Simulation summary

Crystal  Space group  Case  experiment  Functional  Remark  Result
CdO  Fm-3m  -  -  PBEsol  -  density of states within about 0.2 eV of the Fermi level 0.048 states/eV per atom
Ba2AlNbO6  Fm-3m  -  -  PBE+D3(BJ)  doubtful  hole mass (harmonic mean over directions) 1.214 m_e
ordered Mg0.25Zn0.75O  Cm, no. 8  at 5 GPa  -  CHGNet 0.3.0 (machine-learned potential)  -  volume 11.9 Å³ per atom
ScGe2SbTe5  P3m1, no. 156  -  -  PBE0  -  calculated band gap 1.26 eV
GaPSe4  I-4, no. 82  -  -  PBE  -  lowest optical phonon at the zone centre (negative if imaginary) 49.14 cm⁻¹; mean electronic relative permittivity 6.986; long-wavelength refractive index (mean over directions) 2.643
ordered ZnSi0.25Ge0.75N2  P1, no. 1  +2.4% uniaxial strain along [010], other dimensions held  -  PET-OMAD-S (machine-learned potential)  -  energy relative to the unstrained cell 4.889 meV/atom; uniaxial stress, positive in tension 5.498 GPa
parascandolaite (KMgF3)  -  +3% biaxial strain in the (001) plane, other dimensions held  -  PBEsol  -  mean distance to the nearest neighbour 2.190 Å; shortest distance from Mg to its first shell of neighbours 1.993 Å; longest distance from Mg to its first shell of neighbours 2.053 Å
vacancy-ordered double perovskite Cs2PtI6  -  -  volume = 40.73 Å³/atom (diffraction)  PBEsol  -  volume 39.9 Å³ per atom
Nb3W3Co6Ag  Cm, no. 8  +4.5% shear strain between [010] and [001]  -  r2SCAN  -  mean distance to the nearest neighbour 2.457 Å; shortest distance from Co to its first shell of neighbours 2.357 Å; longest distance from Co to its first shell of neighbours 3.172 Å
Ga4O  P-43m, no. 215  -  -  LDA  -  volume 16.3 Å³ per atom
SrCr2As2  I4/mmm  +3.6% uniaxial strain along [001]  unstrained SrCr2As2 (I4/mmm): a = 3.918, c = 13.05 Å  PBE  -  lattice constant a 3.878 Å; lattice constant c 13.58 Å; density 5.555 g/cm³; mean distance to the nearest neighbour 2.655 Å; shortest distance from Cr to its first shell of neighbours 2.496 Å; longest distance from Cr to its first shell of neighbours 2.742 Å
ZrFeP  P-62m, no. 189  -  -  PBE  -  calculated band gap 0.00 eV